compound & symmetry & system & theory & remark & result & expt. \\
\hline
Pd₆AgAu₃Sb₂ & Cm & - & DFT-LDA & - & D(E) averaged from about 0.4 eV below to about 0.4 eV above EF 0.419 states/eV per atom & - \\
ScGaAlN₃ & I4mm & under 7.5 GPa pressure & PET-OMat-S (machine-learned potential) & - & volume 10 Å3/atom & - \\
LaPd₄Zn & Cmmm & -3% isotropic strain within the (100) plane & r2SCAN meta-GGA & - & a-axis lattice constant 5.743 Å; b 8.484 Å; c 4.332 Å; ρ_calc 9.912 g/cm3; average distance from each atom to its closest neighbor 2.614 Å; shortest Zn–X distance (X in the first shell) 2.561 Å & - \\
2H-AgAlO₂ & - & +0.75% isotropic strain within the (112̄0) plane & optB88-vdW & - & calculated energy gap 1.5 eV & unstrained AgAlO2 (β, cristobalite type): band gap = 2.95 eV \\
BeCd₂Zn₂Te₅ & R3m & - & DFT (PBEsol) & - & compression modulus 47 GPa & - \\
Sr₂Al₃Sn & R3̄m & - & rSCAN & - & D(E) averaged from about 0.2 eV below to about 0.2 eV above EF 0.410 states/eV per atom & - \\
InAl₂P₂As & I4̄m2 & -3.6% strain applied along the [110] axis & HSE06 hybrid DFT & - & calculated energy gap 1.9 eV & - \\
BiSbSe3 & P21/m & - & PET-OMAD-S (machine-learned potential) & without LO-TO splitting & highest optical phonon frequency at Γ 194 1/cm & - \\
W2CuGa & Pmmm & - & DFT (PBEsol) & - & D(E) averaged from about 0.2 eV below to about 0.2 eV above EF 0.513 states/eV per atom; Drude plasma energy ħω_p averaged over directions 6.143 eV; directionally averaged resistivity–mean free path product 8.883 10⁻¹⁶ Ω m² & - \\
ZnSe & P3m1 & biaxially strained by +3% in the (0001) plane, cell otherwise fixed & DFT (PBEsol) & - & lowest zone-centre optic mode frequency (negative when imaginary) 25.85 1/cm & - \\
half-Heusler LiCdSb & - & - & revPBE0 & - & calculated energy gap 1.6 eV & - \\
MgCd₂WO₆ & R3 & - & DD-r²SCANH+SOC & - & calculated minimum vertical band gap 4.767 eV & - \\
H₂I₃ & Fdd2 & - & DFT-LDA & - & ΔHf -0.3 eV per atom & - \\
Ta₂VMo & Fm3̄m & - & HSE06 hybrid DFT & - & D(E) averaged from about 0.2 eV below to about 0.2 eV above EF 1.034 states/eV per atom; mean Fermi speed 6.044 10⁵ m/s & - \\
ZrPd2Mg & Fm-3m & - & r2SCAN meta-GGA & - & ΔHf -0.7 eV per atom & - \\
FrK₄Br₅ & Immm & +3.6% strain applied along the [010] axis & r2SCAN meta-GGA & - & longest center-to-vertex distance in the Fr coordination polyhedron 3.626 Å; mean transverse normal strain -0.378 % & - \\
PbMg3SeTe3 & Pmm2 & - & r2SCAN meta-GGA & without LO-TO splitting & highest optical phonon frequency at Γ 270 1/cm & - \\
ZnCN₂ & R3̄m & - & HSE06 hybrid DFT & - & calculated energy gap 3.4 eV & ZnCN2 (I-42d): band gap = 4.32 eV (indirect gap) \\
BaMg3O4 & Cmmm & - & PBEsol+D3(BJ) & doubtful & hole effective mass (harmonic mean over directions) 1.004 mₑ & - \\
FePtMnNi₅ & P4/mmm & - & r2SCAN meta-GGA & without LO-TO splitting & highest optical phonon frequency at Γ 283 1/cm & - \\
GaSb & R3̄m & -2% strain applied along the [0001] axis & PET-MAD-S 1.6 (machine-learned potential) & - & E_strained − E_unstrained 3.253 meV atom⁻¹; uniaxial stress (tension positive) -1.782 GPa & - \\
SrInS2Cl & C2/m & on the lattice of SrBiS2Cl & evGW0@r²SCAN & - & calculated minimum vertical band gap 2.947 eV & - \\
C15 TaV2 & Fd-3m & - & AM05 & - & ΔHf -0.1 eV per atom & - \\
CrWN2 & Pmm2 & - & PET-OMAD-S (machine-learned potential) & - & compression modulus 341 GPa & - \\
Na₂CdSnSe₂S₂ & C2 & - & DFT (PBEsol) & - & volume 28 Å3/atom & - \\
W₇Ir & C2/m & - & SevenNet-0 (machine-learned potential) & without LO-TO splitting & highest optical phonon frequency at Γ 150 1/cm & - \\
TiSiC₂ & P4̄m2 & -1.5% strain applied along the [110] axis & HSEsol & - & calculated energy gap 1.5 eV & - \\
LiYAuAl & F4̄3m & - & DFT-LDA & - & hole effective mass (harmonic mean over directions) 0.355 mₑ; G_VRH 48.22 GPa; E_Hill 123.9 GPa; single-crystal elastic constant C11 142.9 GPa; single-crystal elastic constant C12 72.15 GPa & - \\
AgZn2BO4 & I-42m & - & DFT (PBEsol) & - & compression modulus 164 GPa & - \\
La₂Au₃Zn & Pmm2 & - & DFT (PBEsol) & - & D(E) averaged from about 0.2 eV below to about 0.2 eV above EF 0.733 states/eV per atom; G_VRH 23.52 GPa; E_Hill 64.32 GPa; Drude plasma energy ħω_p averaged over directions 4.231 eV; directionally averaged resistivity–mean free path product 14.87 10⁻¹⁶ Ω m²; polycrystalline Poisson's ratio ν (Hill average) 0.367 & - \\
Mo₈CrW & P1̄ & - & PET-OMat-S (machine-learned potential) & - & S-wave velocity of the polycrystalline material 3.210 km s⁻¹; Debye temperature from elastic constants 428.9 K & - \\
AlP & P4₂/mnm & +1.5% isotropic strain within the (100) plane & r²SCAN+D3(BJ)-ATM & - & volume 22 Å3/atom & - \\